With DFT (PBEsol), we obtain for MgSc2Au (P4/mmm) an elastic constant C13 of 54.39 GPa, an elastic constant C33 of 83.33 GPa, an elastic constant C44 of 48.82 GPa, a Drude plasma energy (mean over directions) of 3.925 eV, a Drude plasma energy (in the basal plane) of 4.251 eV and a Drude plasma energy (along c) of 3.173 eV.
Calculations on AlB2-type lutetium diboride with DFT (LDA) yield a volume of 11 Å³/atom. Experiment gives it a volume of 11.26 Å³/atom (diffraction).